Computed values

rhombohedral Ba2C (space group R-3m, rhombohedral) / rSCAN / mean Fermi velocity 1.593 10⁵ m/s
WNiSi4 (space group C2/m) / PBE / formation energy -0.18 eV per atom
rhombohedral YOF (space group R-3m, rhombohedral), under biaxial strain of +2.4% in the (0001) plane / PBEsol / strain normal to the (0001) plane -2.184 %
tetragonal SrZnO2 (space group P4/mmm, tetragonal) / PBE / shear modulus (Hill average) 62.75 GPa / Young's modulus (Hill average) 157.2 GPa / elastic constant C11 182.9 GPa / elastic constant C12 78.19 GPa / elastic constant C13 57.58 GPa / elastic constant C33 201.2 GPa
trigonal In3GaSe3S (space group P3m1, trigonal), under biaxial strain of -3% in the (0001) plane / r²SCAN+rVV10 / electron effective mass 0.15 electron masses
α-quartz GeO2 (space group P3221), -0.75% biaxial strain in the (11-20) plane / rigid-ion Morse (force field) / volume 16.3 Å³ per atom; vs expt.: unstrained GeO2 (P3221): volume 13.53 Å³/atom (diffraction)
trigonal K2PdC2 (space group P-3m1, trigonal), at the lattice parameters of Rb2PdC2 / HSE06@PBE / calculated smallest direct gap 2.217 eV; vs expt.: unstrained K2PdC2 (P-3m1): smallest direct gap 2.55 eV (powder, diffuse reflectance)
trigonal ordered Cs0.5K0.5I (space group P-3m1, trigonal) / MACE-MPA-0 (machine-learned potential) / bulk modulus 10 GPa
tetragonal Pb2TiNbO6 (space group P4/mmm, tetragonal) / SevenNet-0 (machine-learned potential) / volume 13.2 Å³ per atom
Sc2InAlO6 (space group P-6m2) / HSE06 / calculated band gap 4.06 eV
hexagonal-diamond Ge (space group P63/mmc, hexagonal), +3.6% (10-10) biaxial strain, out-of-plane dimension fixed / PBEsol / energy relative to the unstrained cell 29.45 meV/atom / mean in-plane stress, positive in tension 5.245 GPa
tetragonal YSc4N5 (space group I4/m, tetragonal) / PBE (remark: doubtful: so small a gap may close between the k-points) / calculated band gap 0.03 eV